Simulation summary

Sc<sub>2</sub>In<sub>2</sub>Al<sub>3</sub>N<sub>7</sub> (R3m) was studied in SevenNet-0 (machine-learned potential), where its Voigt–Reuss–Hill shear modulus equals 81.94 GPa, its Young's modulus (Voigt–Reuss–Hill average) equals 213.9 GPa, its elastic constant C<sub>11</sub> equals 299.4 GPa, its elastic constant C<sub>12</sub> equals 148.9 GPa, its elastic constant C<sub>13</sub> equals 90.34 GPa and its elastic constant C<sub>33</sub> equals 392.4 GPa.
WRu<sub>3</sub> (Pm-3m) (using the NbRu<sub>3</sub> cell parameters) was studied in PET-OMat-S (machine-learned potential), where its Voigt–Reuss–Hill shear modulus equals 142.8 GPa, its Young's modulus (Voigt–Reuss–Hill average) equals 361.5 GPa, its elastic constant C<sub>11</sub> equals 377.5 GPa, its elastic constant C<sub>12</sub> equals 197.2 GPa, its elastic constant C<sub>44</sub> equals 194.3 GPa and its Poisson's ratio (Voigt–Reuss–Hill average) equals 0.266.
Within GGA-PBEsol, ZrGeO4 (Cmmm) is found to have a Voigt–Reuss–Hill shear modulus of 107.0 GPa, a Young's modulus (Voigt–Reuss–Hill average) of 275.9 GPa, a Poisson's ratio (Voigt–Reuss–Hill average) of 0.289, an isotropic aggregate V<sub>P</sub> of 7.978 km/s and a transverse elastic wave velocity in the polycrystal of 4.348 km/s.
Within MACE-MPA-0 (machine-learned potential), NaLiNb<sub>2</sub>O<sub>6</sub> (Cmmm) is found to have a Voigt–Reuss–Hill shear modulus of 91.32 GPa, a Young's modulus (Voigt–Reuss–Hill average) of 223.2 GPa, a Poisson's ratio (Voigt–Reuss–Hill average) of 0.222, an isotropic aggregate V<sub>P</sub> of 7.743 km/s, a transverse elastic wave velocity in the polycrystal of 4.629 km/s and a Debye temperature Θ<sub>D</sub> from the average sound velocity of 663.5 K.
Within PET-OMat-S (machine-learned potential), Hf<sub>2</sub>VN<sub>3</sub> (I4/mmm) is found to have a Voigt–Reuss–Hill shear modulus of 129.9 GPa, a Young's modulus (Voigt–Reuss–Hill average) of 331.4 GPa, an elastic constant C<sub>11</sub> of 447.9 GPa, an elastic constant C<sub>12</sub> of 207.8 GPa, an elastic constant C<sub>13</sub> of 108.8 GPa and an elastic constant C<sub>33</sub> of 475.2 GPa.
PtPdGe<sub>2</sub> (Pmc2<sub>1</sub>) was studied in PET-OMAD-S (machine-learned potential), where its Voigt–Reuss–Hill shear modulus equals 50.59 GPa, its Young's modulus (Voigt–Reuss–Hill average) equals 136.0 GPa, its Poisson's ratio (Voigt–Reuss–Hill average) equals 0.344, its isotropic aggregate V<sub>P</sub> equals 4.285 km/s, its transverse elastic wave velocity in the polycrystal equals 2.089 km/s and its Debye temperature Θ<sub>D</sub> from the average sound velocity equals 277.3 K.
Within GGA-PBEsol, KLaSn<sub>2</sub>O<sub>6</sub> (P4/mmm) is found to have a Voigt–Reuss–Hill shear modulus of 87.67 GPa, a Young's modulus (Voigt–Reuss–Hill average) of 221.7 GPa, an elastic constant C<sub>11</sub> of 293.6 GPa, an elastic constant C<sub>12</sub> of 77.24 GPa and an elastic constant C<sub>13</sub> of 92.67 GPa.
Within PET-OMAD-S (machine-learned potential), zinc silicon nitride (P-6m2) is found to have a Voigt–Reuss–Hill shear modulus of 74.28 GPa, a Young's modulus (Voigt–Reuss–Hill average) of 199.4 GPa, an elastic constant C<sub>11</sub> of 279.8 GPa, an elastic constant C<sub>12</sub> of 206.1 GPa, an elastic constant C<sub>13</sub> of 150.1 GPa and an elastic constant C<sub>33</sub> of 323.5 GPa.
Within EAM (force field), B2 nickel monoaluminide is found to have a Voigt–Reuss–Hill shear modulus of 24.30 GPa, a Young's modulus (Voigt–Reuss–Hill average) of 67.41 GPa, an elastic constant C<sub>11</sub> of 104.2 GPa, an elastic constant C<sub>12</sub> of 97.28 GPa, an elastic constant C<sub>44</sub> of 65.41 GPa and a Poisson's ratio (Voigt–Reuss–Hill average) of 0.387. As measured, NiAl (Pm-3m) has a shear modulus of 71.5 GPa (B2, 298 K), a Young's modulus of 206 GPa (B2), a C11 of 211.5 GPa (single crystal), a C12 of 143 GPa (B2, single crystal, 298 K), a C44 of 113 GPa (β2 (CsCl type), single crystal, 298 K) and a Poisson's ratio of 0.313 (298 K).
ordered Sn<sub>0.125</sub>Si<sub>0.875</sub> (Pmm2) (using the GeSi<sub>7</sub> cell parameters) was studied in GGA-PBEsol, where its Voigt–Reuss–Hill shear modulus equals 50.69 GPa, its Young's modulus (Voigt–Reuss–Hill average) equals 131.2 GPa, its Poisson's ratio (Voigt–Reuss–Hill average) equals 0.295, its isotropic aggregate V<sub>P</sub> equals 7.357 km/s, its transverse elastic wave velocity in the polycrystal equals 3.969 km/s and its Debye temperature Θ<sub>D</sub> from the average sound velocity equals 483.2 K.
Within PET-OMat-S (machine-learned potential), ordered TaSi<sub>0.5</sub>Ge<sub>1.5</sub> (Amm2) is found to have a Voigt–Reuss–Hill shear modulus of 98.39 GPa and a Young's modulus (Voigt–Reuss–Hill average) of 241.3 GPa.
Cs2Pb2ClBr5 (Fmm2) was studied in SevenNet-l3i5 (machine-learned potential), where its Voigt–Reuss–Hill shear modulus equals 6.09 GPa and its Young's modulus (Voigt–Reuss–Hill average) equals 16.36 GPa.